DFT results

| formula | symmetry | case | experiment | theory | resistivity ρ at 300 K [μΩ·cm] |
|---|---|---|---|---|---|
| TaW2CN2 | P-6m2 | on the lattice of TaNb2CN2 | - | DFT (PBEsol) | 20.8 |
| A15 Mo3Ga | Pm-3n | - | - | DFT (PBEsol) | 24.6 |
| TiWRuCu | P4mm | - | - | DFT (PBEsol) | 18.6 |
| fcc Ir | Fm-3m | +1.8% shear strain between [001] and [110] | unstrained Ir (Fm-3m): resistivity 5.3 μΩ cm (293 K) | DFT (r2SCAN) | 4.8 |
| NbMoCSi | P3m1 | - | - | DFT (PBEsol) | 81.1 |
| Ru5Rh | R32 | - | - | DFT (PBEsol) | 8.9 |
| fluorite-type AuGa2 | - | uniaxial strain ∥ [001]: +3% | unstrained AuGa2 (Fm-3m): resistivity 13 μΩ cm (295 K, quoted from Jan et al.) | DFT (PBEsol) | 9.7 |
| AlB2-type TiB2 | P6/mmm | (0001) biaxial strain, ε_∥ = -4.5%, ε_⊥ = 0 | unstrained TiB2 (C32 hexagonal, P6/mmm): resistivity 9 μΩ cm | DFT (PBEsol) | 4.0 |